Computed values

compound	symmetry	system	observed	theory	remark	result
trigonal Ge<sub>3</sub>Si<sub>2</sub>C	P3m1	-	-	GFN1-xTB (tight binding)	-	electronic density of states near the Fermi level (within about 0.2 eV) 0.133 states/eV per atom; Hill-averaged shear modulus G<sub>H</sub> 18.05 GPa; Young's modulus E in the Hill approximation 50.62 GPa; C<sub>11</sub> 102.6 GPa; C<sub>12</sub> 91.07 GPa; C<sub>13</sub> 55.33 GPa
tetragonal Pb<sub>4</sub>SnTe<sub>5</sub>	I4/mmm	-	Pb0.8Sn0.2Te (alloy, Fm-3m): band gap = 0.21 eV (300 K, p-type, near-surface region, from extrapolation of capacitance curve, electrolyte capacitance-voltage)	GGA-PBE	-	calculated minimum vertical band gap 0.460 eV
ZrSnS<sub>4</sub>	-	freestanding sheet, +0.75% in-plane uniaxial strain perpendicular to the shortest lattice vector	-	HSE06@PBE	-	calculated minimum vertical band gap 1.867 eV
tetragonal MoP	I4<sub>1</sub>md	-	MoP (P-6m2): highest zone-centre phonon = 409 cm⁻¹ (single crystal, Raman at room temperature)	MACE-MPA-0 (machine-learned potential)	without LO-TO splitting	top zone-centre optical mode 309 cm-1
orthorhombic CrO<sub>2</sub>	Pnma	non-spin-polarized	-	r²SCAN	-	electronic density of states near the Fermi level (within about 0.4 eV) 0.813 states/eV per atom
trigonal Mo<sub>2</sub>S<sub>2</sub>SeTe	P3m1	-2% equibiaxial strain in (0001)	-	mBJ	-	calculated minimum vertical band gap 1.295 eV
orthorhombic Cd<sub>5</sub>Al<sub>3</sub>	Amm2	-1% equibiaxial strain in (001)	-	PET-OMat-S (machine-learned potential)	doubtful	strain energy E<sub>s</sub> 1.262 meV/atom; direction-averaged in-plane stress σ<sub>ip</sub> (positive for tension) -0.928 GPa
cubic Y<sub>2</sub>MnFeO<sub>6</sub>	Fm-3m	-	-	PET-OMat-S (machine-learned potential)	-	volume 11.0 Å3/atom
monoclinic In<sub>4</sub>PAs<sub>2</sub>Sb	Pm	-	-	GGA-PBE	doubtful	Debye temperature from elastic wave velocities 227.7 K
trigonal Hg<sub>3</sub>S<sub>2</sub>Se	P3m1	-	-	PET-MAD-S 1.6+D3(BJ) (machine-learned potential)	without LO-TO splitting	top zone-centre optical mode 278 cm-1
trigonal Sn<sub>3</sub>S<sub>2</sub>Se<sub>4</sub>	P3m1	+1.5% uniaxial strain parallel to [1-100]	-	PET-OMAD-S+D3(BJ) (machine-learned potential)	doubtful: it relaxed to a cell whose proportions differ from the given one's by over 8%	strain energy E<sub>s</sub> 1.359 meV/atom; uniaxial stress (tension positive) 1.273 GPa
WC-type MoN	-	-1.5% equibiaxial strain in (0001)	-	GGA-PBE	-	wavenumber of the lowest-lying optical phonon at the Brillouin zone centre (negative if imaginary) 497.3 cm-1
cubic LaAlO<sub>3</sub>	-	-0.8% equibiaxial strain in (001)	-	GGA-PBE	-	strain energy E<sub>s</sub> 1.843 meV/atom; direction-averaged in-plane stress σ<sub>ip</sub> (positive for tension) -3.009 GPa
tetragonal Co<sub>2</sub>PtPd<sub>5</sub>	P4/mmm	-	-	LDA (VWN)	-	electronic density of states near the Fermi level (within about 0.2 eV) 1.536 states/eV per atom; spin polarization near E<sub>F</sub> -57.57 %; maximum spin magnetic moment on a single atom 1.986 μ_B
chalcopyrite CdSiAs<sub>2</sub>	-	+4.5% equibiaxial strain in (001)	-	PET-OMat-S+D3(BJ) (machine-learned potential)	-	wavenumber of the lowest-lying optical phonon at the Brillouin zone centre (negative if imaginary) 40.61 cm-1
rhombohedral TiNbC<sub>2</sub>	R-3m	-	-	PET-OMat-S (machine-learned potential)	-	volume 10.8 Å3/atom
InN	-	-1.5% uniaxial strain parallel to [0001]	InN (F-43m): highest zone-centre phonon = 457 cm⁻¹ (film, Raman scattering)	GGA-PBEsol	without LO-TO splitting	top zone-centre optical mode 568 cm-1
rhombohedral Bi<sub>2</sub>RuFeO<sub>6</sub>	R3	-1% equibiaxial strain in (0001)	-	GGA-PBEsol	doubtful: the average over energy may be far from the value at the Fermi level itself, and can even change the other way	electronic density of states near the Fermi level (within about 0.2 eV) 0.675 states/eV per atom
SnSSe	-	freestanding sheet, +2.25% in-plane uniaxial strain perpendicular to the shortest lattice vector	-	DFT-LDA	-	calculated band gap E<sub>g</sub> 0.59 eV
HfO<sub>2</sub>	-	freestanding sheet	-	GLLB-SC	-	calculated band gap E<sub>g</sub> 7.20 eV
10H-SiC	P3m1	+2% uniaxial strain parallel to [1-100]	unstrained SiC (4H, P63mc): band gap = 3.3 eV (approximate)	PBE0@PBE	-	calculated band gap E<sub>g</sub> 3.44 eV
monoclinic Na<sub>2</sub>RuO<sub>3</sub>	C2/m	-	-	DFT-LDA	-	magnetic moment 0.18 μB/atom
HfNF	F-43m	-3.6% uniaxial strain along [111], other dimensions held	-	GGA-PBEsol	-	average nearest-neighbor distance 2.154 Å; minimum first-shell distance around Hf 2.138 Å; maximum first-shell Hf–neighbour separation r<sub>max</sub> 2.212 Å
tetragonal NaLaHf<sub>2</sub>O<sub>6</sub>	P4/mmm	-	-	GGA-PBE	-	volume 13.8 Å3/atom